Computed values

compound	space group	system	method	remark	result	measured
Zn/Ta co-doped zinc-blende AlN (8.33% Zn and 4.17% Ta, as fractions of cation sites)	-	fully relaxed, single Al42Zn4Ta2N48 SQS	r²SCAN+rVV10	not checked against measurements	cell parameter a 4.404 Å	-
wurtzite Al0.67Sc0.33N with 8.33% Si on the cation sublattice and 8.33% C on the anion sublattice	-	fully relaxed, single Al28Sc16Si4C4N44 SQS	LDA	not checked against measurements	cell parameter a 3.252 Å; c-axis lattice parameter 4.877 Å	-
wurtzite AlN with Gd on 16.7% of the cation sites	-	(0001) film at +3% biaxial strain, one quasi-random Al40Gd8N48 cell	PBEsol	not checked against measurements	cell parameter a 3.331 Å; c-axis lattice parameter 4.972 Å	-
Ca and Hf co-doped wurtzite GaN (8.33% and 8.33% of cation sites, respectively)	-	(0001) film, +2% biaxial strain, one Ga40Ca4Hf4N48 SQS	r²SCAN+rVV10	not checked against measurements	cell parameter a 3.328 Å; c-axis lattice parameter 5.147 Å	-
polar orthorhombic (Pca21) HfO2 with Sc on 12.5% of the cation sites and compensating vacancies on 3.12% of the O sites	-	(111) film, 0% biaxial strain, one Hf28Sc4O62 SQS	r2SCAN	not checked against measurements	cell parameter a 5.213 Å; b lattice parameter 5.046 Å; c-axis lattice parameter 5.081 Å	-
Ca+Zr co-substituted rocksalt GaN (cation-site fractions: 16.7% Ca, 16.7% Zr)	-	fully relaxed, single Ga32Ca8Zr8N48 SQS	LDA	not checked against measurements	cell parameter a 4.450 Å	-
layered hexagonal (held flat) ZnO with uncompensated vacancies on 6.25% of the O sites	-	stress-free, Zn48O45 cell	LDA	not checked against measurements	cell parameter a 3.327 Å; c-axis lattice parameter 4.452 Å	-
Ca2TiO4 in the Ruddlesden-Popper structure	-	film orientation: (001), biaxial strain: 0%, space group: Pbca, axes: ideal Ruddlesden-Popper cell, a ≤ b	PBEsol	not checked against measurements	lattice parameter along the a axis 3.814 Å; b-axis lattice constant 3.814 Å; c-axis lattice constant 11.780 Å; formula unit volume V_fu 85.67 Å^3; average cation–anion–cation bond angle between linked octahedra 157.0 degrees	-
planar-constrained hexagonal h-AlN with 33.3% of the cations replaced by In	-	in-plane cell vectors of the wurtzite phase's (0001) plane scaled by 0% biaxial strain, one special quasi-random Al32In16N48 cell	r2SCAN	not checked against measurements	cell parameter a 3.247 Å; c-axis lattice parameter 4.980 Å	-
planar-constrained hexagonal h-GaN with 33.3% of the cations replaced by Sc	-	in-plane cell vectors of the wurtzite phase's (0001) plane scaled by -3% biaxial strain, one special quasi-random Ga32Sc16N48 cell	r2SCAN	not checked against measurements	cell parameter a 3.205 Å; c-axis lattice parameter 5.700 Å	-
polar orthorhombic (Pca21) ZrO2 with Sc on 6.25% of the cation sites and compensating vacancies on 1.56% of the O sites	-	fully relaxed, single Zr30Sc2O63 SQS	r2SCAN	not checked against measurements	cell parameter a 5.276 Å; b lattice parameter 5.071 Å; c-axis lattice parameter 5.108 Å	-
polar orthorhombic (Pca21) ZrO2 with Y on 6.25% of the cation sites and compensating vacancies on 1.56% of the O sites	-	fully relaxed, single Zr30Y2O63 SQS	r2SCAN	-	cell parameter a 5.296 Å; b lattice parameter 5.088 Å; c-axis lattice parameter 5.125 Å	-
Y-substituted GaN in the rocksalt structure (Y cation-site fraction 50%)	-	fully relaxed, single Ga24Y24N48 SQS	PBEsol	not checked against measurements	cell parameter a 4.662 Å	-
PtSbS	P2_13	-	r2SCAN	-	unit-cell edge length a 6.245 Å	a = 6.174 Å (ullmannite-type cubic, 300 K, powder X-ray diffraction)
wurtzite-type Al0.67Sc0.33N with gallium substituted on 16.7% of the cation sites	-	fully relaxed, single Al24Sc16Ga8N48 SQS	PBEsol	-	cell parameter a 3.273 Å; c-axis lattice parameter 5.040 Å	-
wurtzite-type GaN with boron substituted on 4.17% of the cation sites	-	(0001) film, 0% biaxial strain, one Ga46B2N48 SQS	PBEsol	not checked against measurements	cell parameter a 3.156 Å; c-axis lattice parameter 5.144 Å	-